DFT results

Crystal & Space group & System & Functional & Remark & Result & measured \\
\hline
trigonal PbS$_3$Sn$_2$ & P$\bar{3}$m1 & -0.75% axial strain in the [1$\bar{1}$00] direction & DFT-PBEsol & - & volume 24.2 Å³ per atom & - \\
orthorhombic N$_3$PZn$_2$ & Cmc2$_1$ & +1.2% axial strain in the [100] direction & DFT-PBEsol & - & hole mass (harmonic mean over directions) 0.839 m_e; energy relative to the unstrained cell 1.206 meV/atom; uniaxial stress, positive in tension 3.215 GPa & - \\
C14H12O8S4 & P-1 & +3.6% uniaxial strain along [100] & DFT-r2SCAN & doubtful & hole mass (harmonic mean over directions) 2.302 m_e & - \\
hexagonal Ge$_2$Mn$_3$Zn & P6/mmm & using the Mn$_3$SnGe$_2$ cell parameters & PBEsol+DMFT & - & largest lasting moment of a d shell in the paramagnet 2.309 μB; largest instantaneous moment of a d shell 2.804 μB & - \\
tetragonal Ca$_2$Co$_4$Si$_3$Ta & P$\bar{4}$m2 & using the Ca$_2$TaIr$_4$Si$_3$ cell parameters & DFT-PBEsol & - & density of states within about 0.2 eV of the Fermi level 0.817 states/eV per atom; shear modulus (Hill average) 40.87 GPa; Young's modulus (Hill average) 98.89 GPa; elastic constant C11 123.1 GPa; elastic constant C12 50.93 GPa; elastic constant C13 35.68 GPa & - \\
trigonal AgCu$_2$InPt$_2$ & P3m1 & - & SevenNet-0 (machine-learned potential) & - & lowest optical phonon at the zone centre (negative if imaginary) 45.05 cm⁻¹ & - \\
tetragonal Au$_3$Ni$_4$ & I4/mmm & ferromagnetic configuration & DFT-PBEsol & - & energy of formation 0.09 eV per atom & - \\
trigonal Al$_3$Rh$_2$Ru & P$\bar{3}$m1 & - & LDA (VWN) & - & density of states within about 0.2 eV of the Fermi level 0.197 states/eV per atom & - \\
triclinic Co$_3$Ge$_3$NiSiTi$_2$ & P1 & -1% axial strain in the [100] direction & DFT (LDA) & - & density of states within about 0.2 eV of the Fermi level 0.774 states/eV per atom & - \\
TiCo & Pm-3m & -3.6% uniaxial strain along [111], other dimensions held & PBEsol+SOC & doubtful & largest spin moment on one atom 0.591 μB & - \\
orthorhombic NiRh$_2$Zr & Pmmm & - & DFT-PBEsol & doubtful: it relaxed to a cell whose proportions differ from the given one's by over 8% & volume 14.2 Å³ per atom & - \\
cubic N$_2$RbV & Fd$\bar{3}$m & - & DFT-PBEsol & doubtful & static permittivity 65.7 & - \\
cubic Ga$_5$O$_{12}$Tb$_3$ & Ia$\bar{3}$d & - & DFT-HSE06 & - & volume 11.8 Å³ per atom & - \\
monoclinic Si$_4$Ti$_3$V$_2$ & P2$_1$/c & under biaxial strain of -0.75% in the (001) plane & PET-OMat-S (machine-learned potential) & - & energy relative to the unstrained cell 1.750 meV/atom; mean in-plane stress, positive in tension -2.595 GPa & - \\
cubic AuHfMnRh & F$\bar{4}$3m & - & LAK & - & density of states within about 0.2 eV of the Fermi level 0.548 states/eV per atom; mean Fermi velocity 6.315 10⁵ m/s; spin polarisation near the Fermi level -11.95 %; largest spin moment on one atom 4.167 μB & - \\
monoclinic Co$_3$Ni$_2$Pd & P2/m & - & DFT-PBEsol & - & energy of formation 0.07 eV per atom & - \\
NbVI6 & P-31m & +1.5% uniaxial strain along [11-20] & HSE06+D3(BJ) & - & net moment 0.25 μB per atom & - \\
tetragonal Al$_7$CdSr$_2$ & P$\bar{4}$m2 & - & DFT-PBEsol & - & energy of formation -0.23 eV per atom & - \\
hexagonal CoGeY & P6$_3$/mmc & using the UCoGe cell parameters & DFT-HSE06 & - & net moment 0.24 μB per atom & - \\
monoclinic O$_6$Sr$_2$TaY & P2$_1$/c & - & DFT-r2SCAN & - & volume 14.1 Å³ per atom & volume = 14.04 Å³/atom (293 K, diffraction) \\
FePdAs & P4/nmm & on the lattice of FePdP & HSE12s & - & density of states within about 0.2 eV of the Fermi level 0.398 states/eV per atom; spin polarisation near the Fermi level -0.52 %; largest spin moment on one atom 2.664 μB & - \\
Mg3MoN3 & Cmcm & -0.8% biaxial strain in the (001) plane & DFT-PBEsol & - & density of states within about 0.4 eV of the Fermi level 0.125 states/eV per atom; energy relative to the unstrained cell 1.514 meV/atom; mean in-plane stress, positive in tension -2.574 GPa & - \\
rhombohedral GeMnO$_3$ & R32 & - & DFT-r2SCAN & not the ground state & energy of formation -1.80 eV per atom & - \\
cubic LaZn$_5$ & F$\bar{4}$3m & - & BEEF-vdW & - & density of states within about 0.2 eV of the Fermi level 0.481 states/eV per atom & - \\